KRh2As2 (I4/mmm): calculated and measured properties

Lattice constant a: calculated: r²SCAN 3.997 Å | experiment: 3.987 Å
Lattice constant c: calculated: r²SCAN 13.44 Å | experiment: 13.267 Å (ThCr2Si2 type, X-ray diffraction)